Q: What does PBE+D3(BJ) give for Sn2GeSiO8 (space group Cmm2) (-4.5% uniaxial strain along [001])?
A: The energy relative to the unstrained cell is 27.44 meV/atom and the uniaxial stress, positive in tension is -19.03 GPa.

Q: What does DFT (LDA) give for PbSnC2 (space group #115)?
A: The formation energy is 1.2 eV per atom.

Q: What does DFT (PBEsol) give for LaY3O6 (space group #146) (+1.2% (0001) biaxial strain)?
A: The volume is 15 Å³ per atom.

Task: estimate the PET-OMat-S (machine-learned potential) result for MgCd3Se2Te2 (space group P3m1) (remark: without LO-TO splitting).
Answer: highest zone-center phonon frequency 264 cm⁻¹

Task: estimate the B3LYP result for CdCl2-type NiCl2 (-3% (0001) biaxial strain).
Answer: largest spin moment on one atom 1.569 μB
Experiment gives unstrained NiCl2 (R-3m) an ordered moment of 2.11 μB (for Ni).

Task: estimate the DFT (PBEsol) result for Ti3VC2N2 (space group #160) (-3% (0001) biaxial strain).
Answer: volume 9 Å³ per atom

Task: estimate the MACE-MPA-0 (machine-learned potential) result for K5Sr2Bi3 (space group I4/mmm) (remark: without LO-TO splitting).
Answer: highest zone-center phonon frequency 119 cm⁻¹

Task: estimate the DFT (r2SCAN) result for SrAl2HfO6 (space group #123).
Answer: theoretical band gap 2.6 eV

Task: estimate the SevenNet-l3i5 (machine-learned potential) result for Au3Cu5O4 (space group #5).
Answer: shear modulus (Hill average) 5.40 GPa and Young's modulus (Hill average) 15.88 GPa

Task: estimate the DFT (PBEsol) result for rock-salt ZnTe (space group #225).
Answer: density of states within about 0.2 eV of the Fermi level 0.484 states/eV per atom, mean Fermi velocity 6.754 10⁵ m/s, shear modulus (Hill average) 25.20 GPa, Young's modulus (Hill average) 67.02 GPa, energy relative to the zinc blende structure 239.4 meV/atom and Poisson's ratio (Hill average) 0.330
In experiments on ZnTe (F-43m), the shear modulus is 23.5 GPa, the Young's modulus is 61.1 GPa and the Poisson's ratio is 0.3 (isotropic average of measured elastic constants).

Q: What does SevenNet-l3i5 (machine-learned potential) give for CdPb2Te3 (space group #164)?
A: The volume is 33 Å³ per atom.

Task: estimate the DFT (PBEsol) result for zinc-blende GaP (+1% (110) biaxial strain).
Answer: density 4.105 g/cm³, mean distance to the nearest neighbour 2.360 Å, shortest distance from Ga to its first shell of neighbours 2.360 Å, longest distance from Ga to its first shell of neighbours 2.371 Å and strain normal to the (110) plane -0.522 %
Measurements on unstrained GaP (zincblende, F-43m) find a density of 4.13 g/cm³ (300 K).

Task: estimate the DFT (r2SCAN) result for Ta3FeS6 (space group P6322) (-1.5% uniaxial strain along [0001], other dimensions held).
Answer: net magnetic moment 0.1 μB per atom

Task: estimate the DFT (r2SCAN) result for InGaAl2P4 (space group Pm) (+0.75% uniaxial strain along [010]).
Answer: hole mass (harmonic mean over directions) 0.408 m_e, energy relative to the unstrained cell 0.466 meV/atom and uniaxial stress, positive in tension 0.949 GPa

Q: What does GW (G0W0@PBE) give for cinnabar HgTe?
A: The theoretical smallest direct gap is 1.204 eV.
In the lab, HgTe (F-43m) shows a band gap of 0 eV (a semimetal, at an unstated temperature).

Q: What does MACE-MPA-0 (machine-learned potential) give for a free-standing 2D crystal of SnBiInTe4 (ε_biax = +1.5% in plane)?
A: The energy relative to the unstrained cell is 2.696 meV/atom and the mean in-plane stress, positive in tension is 1.163 N/m.

Q: What does SevenNet-l3i5 (machine-learned potential) give for HfGeO4 (space group #65) (-1.5% (001) biaxial strain)?
A: The energy relative to the unstrained cell is 5.877 meV/atom and the mean in-plane stress, positive in tension is -5.700 GPa.

Q: What does vdW-DF give for fcc Cu?
A: The density of states at the Fermi level is 0.299 states/eV per atom, the mean Fermi velocity is 11.35 10⁵ m/s, the elastic constant C11 is 139.0 GPa, the elastic constant C12 is 120.0 GPa and the elastic constant C44 is 68.88 GPa.
Experiment gives it a C11 of 168 GPa (fcc, single crystal, 298 K), a C12 of 121.4 GPa (fcc) and a C44 of 75.3 GPa (cubic, single crystal, 298 K, adiabatic).

Task: estimate the PBE+U result for AgCrS2 (space group R3m).
Answer: net magnetic moment 0.8 μB per atom

Task: estimate the DFT (PBE) result for RuWO5 (space group Amm2) (+1.5% biaxial strain in the (010) plane).
Answer: density of states within about 0.2 eV of the Fermi level 0.284 states/eV per atom

Task: estimate the DFT (PBEsol) result for Mg3Zn5S4Se4 (space group #6) (uniaxially strained by -1.5% along [010]).
Answer: hole mass (harmonic mean over directions) 0.396 m_e, energy relative to the unstrained cell 1.132 meV/atom and uniaxial stress, positive in tension -1.064 GPa

Task: estimate the MACE-MPA-0 (machine-learned potential) result for BaCaCr2O6 (space group #123) (remark: not the ground state).
Answer: elastic constant C44 71.16 GPa, Poisson's ratio (Hill average) 0.301, longitudinal speed of sound in a polycrystal 6.604 km/s, transverse speed of sound in a polycrystal 3.523 km/s and elastic Debye temperature 511.5 K

Q: What does DFT (PBE) give for Sn2WReS8 (space group #25) (remark: doubtful: the cells may differ in a second way, such as a distortion that only some of them made, so their differences needn't come from the stated change)?
A: The density of states within about 0.4 eV of the Fermi level is 0.346 states/eV per atom.

Task: estimate the DFT (r2SCAN) result for MgZnAl4O8 (space group #8) (-0.75% (001) biaxial strain).
Answer: longest distance from Al to its first shell of neighbours 2.017 Å and strain normal to the (001) plane 0.792 %

Task: estimate the PBE+U result for Mg6MnZnO8 (space group P4/mmm).
Answer: volume 10 Å³ per atom

Q: What does DFT (PBEsol) give for ordered Ge0.25Si0.75O2 (space group #12) (+1% (001) biaxial strain)?
A: The theoretical band gap is 3.7 eV.

Task: estimate the CHGNet 0.3.0 (machine-learned potential) result for VO2(R) (applied [001]–[110] shear of +0.75%) (remark: doubtful: it relaxed to a cell whose proportions differ from the given one's by over 8%).
Answer: energy relative to the unstrained cell 0.087 meV/atom and shear stress 0.407 GPa

Q: What does PET-OMAD-S (machine-learned potential) give for ordered In0.5Sc0.5N (space group #33)?
A: The elastic Debye temperature is 387.6 K.

Q: What does DFT (LDA) give for TiTaCo6 (space group #123)?
A: The density of states within about 0.2 eV of the Fermi level is 1.098 states/eV per atom.

Task: estimate the DFT (r2SCAN) result for stannite Cu2HgSnSe4 (space group I-42m) (+1.5% uniaxial strain along [001]).
Answer: theoretical band gap 0.0 eV
In experiments on unstrained Cu2HgSnSe4 (stannite, I-42m), the band gap is 0.17 eV (300 K, direct).

Q: What does PET-MAD-S 1.6 (machine-learned potential) give for Sc2In2AlGaN6 (space group #6) (-1% (010) biaxial strain)?
A: The energy relative to the unstrained cell is 3.090 meV/atom and the mean in-plane stress, positive in tension is -4.704 GPa.

Task: estimate the DFT (LDA) result for ZrAl3-type Pd3Tl (space group #139) (remark: doubtful).
Answer: density of states within about 0.2 eV of the Fermi level 0.326 states/eV per atom